Calculated properties

formula, space group, case, theory, result, measured
CaTa2O6, P4/mmm, -, HSE06, lattice constant a 3.908 Å; lattice constant c 7.885 Å; density 6.865 g/cm³; mean distance to the nearest neighbour 2.033 Å, -
C3H7PO2, P-1, at 2 GPa, HSE06+D3, lattice constant a 5.464 Å; lattice constant b 6.319 Å; lattice constant c 7.456 Å; density 1.500 g/cm³; mean distance to the nearest neighbour 1.200 Å; shortest distance from H to its first shell of neighbours 1.087 Å, -
CoCu2Ba2O2Se2, "I4/mmm, No. 139", -, PBEsol, lattice constant a 3.930 Å; lattice constant c 20.42 Å; density 6.851 g/cm³; mean distance to the nearest neighbour 2.349 Å, -
Co3Si, "Pm-3m, No. 221", FM state, PBEsol, lattice constant a 3.437 Å; density 8.382 g/cm³; mean distance to the nearest neighbour 2.430 Å, -
Sn3Ag3Cu4, "P3m1, No. 156", -3% (0001) biaxial strain, r2SCAN, lattice constant a 4.066 Å; lattice constant c 12.77 Å; density 8.484 g/cm³; mean distance to the nearest neighbour 2.570 Å; shortest distance from Cu to its first shell of neighbours 2.469 Å; longest distance from Cu to its first shell of neighbours 2.796 Å, -
HfLuNO2, "Imma, No. 74", pressure: 2.5 GPa, r2SCAN, lattice constant a 5.576 Å; lattice constant b 8.110 Å; lattice constant c 5.533 Å; density 10.61 g/cm³; mean distance to the nearest neighbour 2.105 Å; mean distance from the Lu site to its 5 nearest neighbours 2.303 Å, -
Ca5P8, "C2/m, No. 12", -, HSE06, lattice constant a 6.915 Å; lattice constant b 11.89 Å; lattice constant c 7.490 Å; density 2.544 g/cm³; mean distance to the nearest neighbour 2.445 Å; β of the conventional cell 108.2 °, "a = 6.899, b = 11.883 Å (experimental cell quoted from ICSD 74854, on the paper's own axes)"
ordered Si0.5Ge0.5SbSe3, "R3, No. 146", -, HSE06+D3, lattice constant a 6.716 Å; lattice constant c 20.75 Å; density 5.027 g/cm³; mean distance to the nearest neighbour 2.428 Å, -
ordered Si2.5Sn1.5C, "Cm, No. 8", -, r2SCAN, lattice constant a 13.68 Å; lattice constant b 3.313 Å; lattice constant c 10.02 Å; density 4.600 g/cm³; mean distance to the nearest neighbour 2.151 Å; β of the conventional cell 124.1 °, -
bismuthinite (bismuth trisulfide), "Pnma, No. 62", pressure: 6 GPa, r2SCAN+D3(BJ), lattice constant a 10.79 Å; lattice constant b 3.892 Å; lattice constant c 10.65 Å; density 7.636 g/cm³; mean distance to the nearest neighbour 2.669 Å; shortest distance from S to its first shell of neighbours 2.639 Å, "Bi2S3 (Pnma): a = 11.316, b = 3.971, c = 11.178 Å (diffraction, on the paper's own axes); Bi2S3 (bismuthinite, Pnma) at ambient pressure: density 6.78 g/cm³ (natural mineral)"
ordered In0.25Al0.75P, "P-4m2, No. 115", -, r2SCAN, lattice constant a 3.941 Å; lattice constant c 11.16 Å; density 3.061 g/cm³; mean distance to the nearest neighbour 2.395 Å, -
RbSnTe2, I4/mcm, -, r2SCAN, lattice constant a 8.938 Å; lattice constant c 7.540 Å; density 5.066 g/cm³; mean distance to the nearest neighbour 3.153 Å, -
NiAgCu12Ge2, Imm2, -3.6% biaxial strain in the (001) plane, r2SCAN, lattice constant a 4.987 Å; lattice constant b 8.137 Å; lattice constant c 9.313 Å; density 9.441 g/cm³; mean distance to the nearest neighbour 2.464 Å; shortest distance from Cu to its first shell of neighbours 2.433 Å, -
Sc6TeO12, "R-3, No. 148", pressure: 4 GPa, HSE06, lattice constant a 9.192 Å; lattice constant c 8.678 Å; density 4.623 g/cm³; mean distance to the nearest neighbour 1.982 Å; shortest distance from O to its first shell of neighbours 1.905 Å; longest distance from O to its first shell of neighbours 2.215 Å, "Sc6TeO12 (rhombohedral, R-3) at ambient pressure: a = 9.245, c = 8.734 Å (298 K, powder XRD)"
La2Mg, "I4/mmm, No. 139", -, r2SCAN, lattice constant a 4.021 Å; lattice constant c 12.35 Å; density 5.026 g/cm³; mean distance to the nearest neighbour 3.429 Å; shortest distance from Mg to its first shell of neighbours 3.429 Å; longest distance from Mg to its first shell of neighbours 3.429 Å, -
SnCdAg2Te4, "I-42m, No. 121", +2% [001] uniaxial strain, r2SCAN, lattice constant a 6.403 Å; lattice constant c 13.29 Å; density 5.835 g/cm³; mean distance to the nearest neighbour 2.797 Å; shortest distance from Ag to its first shell of neighbours 2.785 Å; longest distance from Ag to its first shell of neighbours 2.785 Å, -